AM05 predicts that CsCl-type PdMg (Pm-3m) (+3% uniaxial strain along [001], other dimensions held) (remark: doubtful) has a mean Fermi velocity of 6.564 10⁵ m/s and an energy relative to the unstrained cell of 3.423 meV/atom.
DFT (PBE) predicts that PtCu3 (C2/m) (+4.5% shear strain between [100] and [010]) has a density of states within about 0.2 eV of the Fermi level of 0.367 states/eV per atom and a mean Fermi velocity of 6.632 10⁵ m/s.
MACE-MPA-0+D3(BJ) (machine-learned potential) predicts that HfTeO4 (Cmmm) has a shear modulus (Hill average) of 59.51 GPa, a Young's modulus (Hill average) of 161.1 GPa, a Poisson's ratio (Hill average) of 0.354, a longitudinal speed of sound in a polycrystal of 5.880 km/s, a transverse speed of sound in a polycrystal of 2.798 km/s and an elastic Debye temperature of 393.8 K.
PBE+D3 gives AlB3As4 (P-6m2) a volume of 20.7 Å³/atom.
MACE-MPA-0 (machine-learned potential) gives Zn2CaLi (F-43m) an energy of formation of -0.16 eV/atom.
DFT (PBEsol) gives Li4SnSiP4 (Amm2) (at 12 GPa) a lattice constant a of 9.658 Å, a lattice constant b of 3.044 Å, a lattice constant c of 10.24 Å, a density of 3.292 g/cm³, a mean distance to the nearest neighbour of 2.293 Å and a shortest distance from Li to its first shell of neighbours of 2.251 Å.
HSE06@PBE predicts that Ca4RbAsO3 (P-6m2) (-0.8% uniaxial strain along [0001]) has a calculated band gap of 2.07 eV.
rigid-ion Morse (force field) predicts that SiO2 (I-4m2) has a volume of 21.8 Å³/atom. Measurements on SiO2 (P3221) find a volume of 12.57 Å³/atom (diffraction).
DFT (PBEsol) predicts that WZrO5 (Pmn2_1) (+3.6% biaxial strain in the (010) plane) (remark: doubtful: the cell's symmetry or starting geometry may have kept it from a lower structure) has an energy relative to the unstrained cell of 37.19 meV/atom and a mean in-plane stress, positive in tension of 8.913 GPa.
DFT (PBE) predicts that Al4GaP5 (R3m) (+3% biaxial strain in the (0001) plane, other dimensions held) has a calculated band gap of 1.57 eV.
DFT-LDA predicts that In2CdS4 (Fd-3m) has a mean electron mass of 0.10 m_e. Experiment gives In2CdS4 (Fd-3m) an electron mass of 0.19 m_e (single crystal, density-of-states mass from Seebeck and Hall measurements).
HSE06 hybrid DFT predicts that Zn2BeMgS4 (R3m) (+2.4% uniaxial strain along [1-100]) has a calculated smallest direct gap of 3.886 eV.